Calculated properties

trigonal NbWSi2C4 in P3m1 by DFT-HSE06 => computed band gap 0.00 eV
rhombohedral Ti2V2C3 in R3m, -2% equibiaxial strain in (0001) by DFT-PBEsol => computed band gap 0.00 eV
Hf4NbN4 in I4/m, at 20 GPa by revTPSS => computed band gap 0.00 eV
orthorhombic CaCuP in Amm2 by DFT (LDA) => computed band gap 0.00 eV [measured: CaCuP (hexagonal, planar Cu-P sheets, P63/mmc): optical gap 2.5 eV (film, optical transmission and reflection)]